2H-CuScO$_{2}$, under uniaxial strain of -1% in the [1$\bar{1}$00] direction / r2SCAN / a 3.194 Å / c-axis length 11.38 Å / density ρ 4.615 g/cc / avg. NN distance r$_{NN}$ 1.893 Å / smallest first-neighbour distance of oxygen 1.822 Å / longest center-to-vertex distance in the O coordination polyhedron 1.822 Å; vs experiment: unstrained CuScO2 (P63/mmc): a = 3.219, c = 11.404 Å (300 K, diffraction)
SrCsCO$_{3}$F (P$\bar{6}$m2), (11$\bar{2}$0) plane strained biaxially by -0.75% / r2SCAN / a 5.341 Å / c-axis length 4.907 Å / density ρ 4.076 g/cc / avg. NN distance r$_{NN}$ 1.870 Å / smallest first-neighbour distance of carbon 1.287 Å / longest center-to-vertex distance in the C coordination polyhedron 1.289 Å
Ni$_{4}$Sr$_{3}$BaSi$_{4}$ (I4mm), pressurized to 3 GPa / r2SCAN / a 5.758 Å / c-axis length 15.00 Å / density ρ 4.990 g/cc / avg. NN distance r$_{NN}$ 2.585 Å / smallest first-neighbour distance of barium 3.238 Å / longest center-to-vertex distance in the Ba coordination polyhedron 3.870 Å
Fe$_{2}$O$_{3}$ (R$\bar{3}$c) / r2SCAN (remark: doubtful: the run may have ended in a false, metastable or unconverged electronic or spin state) / a 4.778 Å / c-axis length 13.11 Å / density ρ 6.136 g/cc / avg. NN distance r$_{NN}$ 1.889 Å; vs experiment: a = 5.033, c = 13.749 Å (rhombohedral), density = 5.27 g/cm³ (hematite, initial density before shock)
Y$_{2}$SrF$_{8}$ (C2/m) / r2SCAN / a 6.891 Å / b 10.24 Å / c-axis length 4.204 Å / density ρ 4.775 g/cc / avg. NN distance r$_{NN}$ 2.280 Å / β (conventional cell) 101.8 °
La$_{2}$SrS$_{2}$F$_{4}$ (I4/mmm), (001) plane strained biaxially by +0.5% / HSE06 / a 4.075 Å / c-axis length 19.70 Å / density ρ 5.133 g/cc / avg. NN distance r$_{NN}$ 2.610 Å / smallest first-neighbour distance of sulfur 2.906 Å / longest center-to-vertex distance in the S coordination polyhedron 3.180 Å
Ru$_{3}$NbSi$_{2}$ (P4/mmm) / PBEsol / a 2.908 Å / c-axis length 9.446 Å / density ρ 9.400 g/cc / avg. NN distance r$_{NN}$ 2.532 Å / average nearest-neighbor distance around Nb (CN = 12) 2.818 Å
SnTiS$_{2}$Se$_{2}$ (P$\bar{3}$m1), pressurized to 6 GPa / r2SCAN+D3(BJ) / a 3.529 Å / c-axis length 11.11 Å / density ρ 5.386 g/cc / avg. NN distance r$_{NN}$ 2.524 Å / average Sn-site bond length (6 nearest neighbors) 2.521 Å
ZnNbSc$_{2}$ (P4/mmm) / r2SCAN / a 3.124 Å / c-axis length 8.000 Å / density ρ 5.278 g/cc / avg. NN distance r$_{NN}$ 2.936 Å
Sc$_{2}$S$_{3}$ (R$\bar{3}$c), (11$\bar{2}$0) plane strained biaxially by -0.8% / r2SCAN / a 6.427 Å / c-axis length 17.48 Å / density ρ 2.942 g/cc / avg. NN distance r$_{NN}$ 2.544 Å / smallest first-neighbour distance of sulfur 2.544 Å / longest center-to-vertex distance in the S coordination polyhedron 2.616 Å; vs experiment: unstrained Sc2S3 (Sc2S3 type, orthorhombic, Fddd): density = 2.89 g/cm³ (298 K)
HgBr (I4/mmm) / HSE06+D3 (remark: doubtful: two programs disagree under rev-vdW-DF2) / a 4.765 Å; vs experiment: a = 4.659, c = 11.132 Å (tetragonal)
NiCoGeSi$_{3}$ (R3m), under uniaxial strain of +0.8% in the [0001] direction / r2SCAN / a 3.806 Å / c-axis length 18.96 Å / density ρ 5.750 g/cc / avg. NN distance r$_{NN}$ 2.309 Å / smallest first-neighbour distance of nickel 2.349 Å / longest center-to-vertex distance in the Ni coordination polyhedron 2.497 Å
MgSiO3 (C2/m) / r2SCAN / a 12.50 Å / b 2.891 Å / c-axis length 5.593 Å / density ρ 3.355 g/cc / avg. NN distance r$_{NN}$ 1.696 Å / β (conventional cell) 100.5 °; vs experiment: MgSiO3 (phase not stated): density = 3.19 g/cm³ (monoclinic)
HfLuSbO$_{6}$ (P312) / r2SCAN / a 5.315 Å / c-axis length 4.727 Å / density ρ 8.201 g/cc / avg. NN distance r$_{NN}$ 2.033 Å
Sn$_{3}$AgAu$_{4}$ (Pmm2), under uniaxial strain of +1% in the [001] direction / r2SCAN / a 4.289 Å / b 5.646 Å / c-axis length 7.349 Å / density ρ 11.68 g/cc / avg. NN distance r$_{NN}$ 2.810 Å / smallest first-neighbour distance of silver 2.830 Å
ZnMgSSe (Pmm2), (001) plane strained biaxially by +1% / r2SCAN / a 4.022 Å / b 4.056 Å / c-axis length 5.603 Å / density ρ 3.646 g/cc / avg. NN distance r$_{NN}$ 2.418 Å / smallest first-neighbour distance of zinc 2.381 Å
Ga$_{2}$Pt$_{3}$Sr (P6/mmm) / r2SCAN / a 5.664 Å / c-axis length 3.964 Å / density ρ 12.24 g/cc / avg. NN distance r$_{NN}$ 2.686 Å
Al$_{2}$Ga$_{5}$P$_{3}$Sb$_{4}$ (R3m) / r2SCAN / a 4.142 Å / c-axis length 71.07 Å / density ρ 4.636 g/cc / avg. NN distance r$_{NN}$ 2.480 Å / smallest first-neighbour distance of gallium 2.370 Å / longest center-to-vertex distance in the Ga coordination polyhedron 2.654 Å
ordered Sc$_{0.5}$Al$_{0.5}$N (P4/mmm), pressurized to 2 GPa / r2SCAN / a 3.041 Å / c-axis length 4.312 Å / density ρ 4.162 g/cc / avg. NN distance r$_{NN}$ 2.150 Å / smallest first-neighbour distance of scandium 2.150 Å / longest center-to-vertex distance in the Sc coordination polyhedron 2.156 Å
In$_{4}$As$_{2}$NP (Cm), under uniaxial strain of +1% in the [001] direction / r2SCAN / a 15.08 Å / b 4.074 Å / c-axis length 7.137 Å / density ρ 5.605 g/cc / avg. NN distance r$_{NN}$ 2.395 Å / smallest first-neighbour distance of arsenic 2.562 Å
HgN$_{2}$ (C2/m) / PBEsol / a 3.402 Å / b 5.758 Å / density ρ 4.970 g/cc / avg. NN distance r$_{NN}$ 1.849 Å / β (conventional cell) 94.83 °
Hg$_{4}$ZnMgSe$_{4}$Te$_{2}$ (Cm), pressurized to 2 GPa / r2SCAN / a 7.465 Å / b 12.97 Å / c-axis length 7.072 Å / density ρ 7.097 g/cc / avg. NN distance r$_{NN}$ 2.562 Å / smallest first-neighbour distance of zinc 2.409 Å
BiKO$_{2}$ (C2/c), (010) plane strained biaxially by +2% / r2SCAN / a 8.012 Å / b 7.801 Å / c-axis length 6.086 Å / density ρ 5.968 g/cc / avg. NN distance r$_{NN}$ 2.257 Å / smallest first-neighbour distance of bismuth 2.089 Å; vs experiment: BiKO2 (C2/c): a = 7.831, b = 7.909, c = 5.969 Å (single crystal, single-crystal diffraction, on the paper's own axes)
MoP$_{2}$ (C2/m), pressurized to 12 GPa / r2SCAN / a 8.336 Å / b 3.091 Å / c-axis length 7.379 Å / density ρ 6.326 g/cc / avg. NN distance r$_{NN}$ 2.350 Å / smallest first-neighbour distance of phosphorus 2.153 Å; vs experiment: MoP2 (C2/m): c = 7.472 Å (X-ray diffraction, on the paper's own axes)